Calculations on silicon containing 10^19.15 boron atoms per cm³ and grown at 1200 °C with HSE (25% exact exchange in Si, 33% in Ge) yield an acceptor level of 0.0283 eV. Calculations on NdRhSi₃ (space group I4mm, no. 107) with r2SCAN meta-GGA yield a density of 6.28 g/cm³, an energy above competing phases of -25 meV/atom and a states at Fermi level of 0.32 per eV per atom. Calculations on BO₄V (space group P3, no. 143) with DD-r²SCANH yield a calculated band gap of 6.73 eV. Calculations on GaNd₂Ni₂ (space group Immm, no. 71) with r2SCAN meta-GGA yield a volume of 19.6 Å³ per atom. With r²SCAN+rVV10, we obtain for the (1 1 0) surface plane of OSiYb₃ (space group Pnma, no. 62) a surface energy of 1.42 J/m². With HSE06 hybrid DFT, we obtain for BiTh2N2 (space group I4/mmm) a volume of 23.2 Å³ per atom. In experiments on it, the volume is 22.62 Å³/atom (diffraction). With r2SCAN meta-GGA, we obtain for Ba₂FO₃Y (space group P4/nmm, no. 129) a bulk modulus of 83 GPa. Calculations on O₂Ti (space group P4₂/nmc, no. 137) with r²SCAN+rVV10, averaged at 300 K yield a mean hole mass of 1.70 mₑ. In experiments on O2Ti (anatase, I41/amd), the hole mass is 0.8 m_e (298 K). With HSE (33% exact exchange) defect energies with PBEsol corrections in mass action, we obtain for GaAs:Be ([Be] = 10^17.6 cm⁻³, growth temperature 600 °C, anion share 0.5) a log10 of the holes per cm³ of 17.55. Calculations on the (0 1 0) surface plane of B₂Co₂DyRu (space group Cmmm, no. 65) with learned potential, on a structure that it relaxed and DFT didn't yield an adsorption energy of N by a learned potential, which relaxed the structure of -0.97 eV. Calculations on the (0 0 1) surface plane of Hf₃Te₂ (space group I4/mmm, no. 139) with learned potential, on a structure that it relaxed and DFT didn't yield an adsorption energy of OH by a learned potential, which relaxed the structure of 0.69 eV. With r²SCAN+rVV10, we obtain for the (1 1 0) surface plane of PtYb (space group Pm3̄m, no. 221) a work function of 3.22 eV.